Simulation summary

A neutral Li interstitial in Ga4AlAs5 [I-4] (30-atom cell) was studied in DFT (PBEsol), where its max. displacement of host atoms equals 0.067 Å.
In₂Sb₂Se₃Te₃ [#44] was studied in PET-OMat-S (machine-learned potential), where its formation energy equals -0.17 eV/atom.
Within DFT (PBEsol), a (0001) film of FeCo2 (about 12 Å thick ({111} on the underlying cubic axes)) is found to have an E_vac − EF of 5.16 eV.
Within DFT (PBEsol), the (110) facet of cubic InP [#216] (film thickness 14.5 Å) is found to have an EA of 4.17 eV. As measured, it has an electron affinity of 4.4 eV ((110) face, derived from the photoelectric threshold).
C-site S in HfZr₂CN₂ [#164] (sublattice concentration 1/4) was studied in RPBE (remark: doubtful: it includes the strain energy of another functional's geometry), where its substitution energy equals 0.61 eV.
The (001) facet of WMo [#74] (film thickness 18.0 Å) was studied in DFT (PBE), where its E_vac − EF equals 4.68 eV.
C-site N (site 3 of 5) in PbSi₄C₅ [#160] (sublattice concentration 1/15) was studied in hybrid DFT (HSE06), where its calculated largest Eg near the Fermi energy equals 0.626 eV, its calculated HOMO-LUMO energy gap ΔEHL equals 0.300 eV and its maximum local spin moment equals 0.144 μB.
Within DFT (r2SCAN), N-site O in osbornite (TiN) (doped with 3.7% oxygen) is found to have an average DOS within approximately ±0.4 eV of the Fermi level of 0.410 states/eV per atom.
The (112̄0) facet of NbP [#187] (film thickness 10.0 Å) was studied in DFT (PBEsol), where its average DOS within approximately ±0.2 eV of the Fermi level equals 0.561 states/eV per atom.
The (110) facet of B2 FeAl (film thickness 6.1 Å) was studied in DFT (PBEsol) (remark: doubtful: it includes the strain energy of another functional's geometry), where its surface formation energy equals 2.44 J/m2.
Within DFT (PBEsol), the (100) facet of CeRh₂P₂ [#129] (film thickness 8.2 Å) is found to have a surface formation energy of 1.44 J/m2.
The (110) facet of cubic ZnTe (film thickness 6.6 Å) was studied in r2SCAN+D4, where its valence band maximum below the vacuum level equals 5.43 eV. Measurements on it find an ionisation energy of 5.76 eV ((110) face).